At the DFT-PBEsol level, BiNd2O2 (I4/mmm) (remark: doubtful) shows a c-axis lattice parameter of 13.64 Å. When it is measured, c = 13.67 Å (powder).
At the WC level, K2SeCl4 (I4/mmm) shows a lowest q = 0 optical phonon frequency ν_opt (minus sign if imaginary) of 50.06 1/cm.
At the DFT-PBEsol level, TlYSSe (P-6m2) (-1.2% uniaxial strain along [0001]) shows a lowest q = 0 optical phonon frequency ν_opt (minus sign if imaginary) of 36.81 1/cm, a ⟨ε∞⟩ of 8.197, a static refractive index n(0) averaged over directions of 2.863 and a ne − no of 0.130.
According to DFT-HSE06, AlTaN (P4/nmm) has an enthalpy of formation of -0.64 eV/atom.
At the DFT-r2SCAN level, Sn2AuCu3 (P-3m1) shows an enthalpy of formation of 0.16 eV/atom.
According to PBEsol+DMFT, Ni2BaAs2 (C2/m) has a maximum dynamically screened moment of a d shell in the paramagnetic state of 0.071 μ_B, a largest equal-time local magnetic moment of any d shell of 0.998 μ_B and a quasiparticle mass enhancement of 1.235.
According to rigid-ion Morse (force field), NiSnO3 (R-3) (-2.25% uniaxial strain along [11-20]) has a lowest q = 0 optical phonon frequency ν_opt (minus sign if imaginary) of 146.3 1/cm.
At the DFT-PBEsol level, Al3WTi2 (Cmmm) (remark: without LO-TO splitting) shows a highest-frequency Γ mode without LO–TO splitting of 339 1/cm.
At the MACE-MPA-0+D3(BJ) (machine-learned potential) level, AlSBr (Pmn21) (on the lattice of GaSBr) shows a lowest q = 0 optical phonon frequency ν_opt (minus sign if imaginary) of 44.41 1/cm.
At the DFT-PBEsol level, Al5Ga2P7 (R3m) shows a static refractive index n(0) averaged over directions of 2.989.
According to DFT-PBEsol, BaWAs3 (C2/m) has a volume of 27.9 Å³ per atom.
According to PET-OMAD-S (machine-learned potential), PdPt (P-6m2) (remark: without LO-TO splitting) has a highest-frequency Γ mode without LO–TO splitting of 209 1/cm.
At the DFT-PBEsol level, TaAg3S3Te (R3m) (remark: without LO-TO splitting) shows a highest-frequency Γ mode without LO–TO splitting of 392 1/cm.
At the SevenNet-l3i5 (machine-learned potential) level, CsLiGeF6 (P312) (-3% biaxial strain in the (0001) plane) shows an E_strain of 5.674 meV atom⁻¹ and an average in-plane stress (tensile positive) of -1.813 GPa.
At the DFT-PBEsol level, zinc monoxide (I4/m) (remark: without LO-TO splitting) shows a highest-frequency Γ mode without LO–TO splitting of 635 1/cm. Experimentally, ZnO (P63mc) has a highest zone-centre phonon of 552 cm⁻¹ (the silent B1 mode, at 10 K, by inelastic neutron scattering, on a single crystal).
At the DFT-r2SCAN level, CaY2SnO6 (R3) (+4.5% biaxial strain in the (10-10) plane) shows an E_strain of 35.77 meV atom⁻¹ and an average in-plane stress (tensile positive) of 8.892 GPa.
At the SCAN+rVV10 level, MgCsRbBrCl3 (I4mm) (+3% biaxial strain in the (001) plane) shows an E_strain of 7.498 meV atom⁻¹ and an average in-plane stress (tensile positive) of 1.319 GPa.
At the PET-MAD-S 1.6 (machine-learned potential) level, ordered Cd0.2Mg0.8S0.4Se0.6 (Imm2) shows a G_Hill of 18.90 GPa, a Hill Young's modulus EH of 50.56 GPa, a Poisson's ratio (Voigt–Reuss–Hill average) of 0.337, a vL (polycrystal) of 4.790 km s⁻¹, a transverse elastic wave velocity in the polycrystal of 2.374 km s⁻¹ and an elastic Debye temperature θD of 270.3 K.
According to r2SCAN+rVV10, In2Sn2Te5 (P-3m1) (remark: without LO-TO splitting) has a highest-frequency Γ mode without LO–TO splitting of 154 1/cm.
At the SevenNet-l3i5 (machine-learned potential) level, InAu4Pd (P-1) shows a volume of 18.1 Å³ per atom.
At the DFT-r2SCAN level, In2Zn2MgSe6 (P1) (-2% biaxial strain in the (100) plane) shows a lowest q = 0 optical phonon frequency ν_opt (minus sign if imaginary) of 45.41 1/cm.
According to r2SCAN+D4, ordered Rb0.25K0.25Na0.5Mg0.25Zn0.75P (Cm) has an effective mass of electrons of 0.18 m_e.
At the AM05 level, ordered In0.5Al0.5P0.25Sb0.75 (R3m) (-2% biaxial strain in the (0001) plane) shows a calculated E_gap of 0.00 eV.
At the LDA (VWN) level, CoPt2Ni (P4/mmm) shows a net magnetic moment μ of 0.84 μB/atom.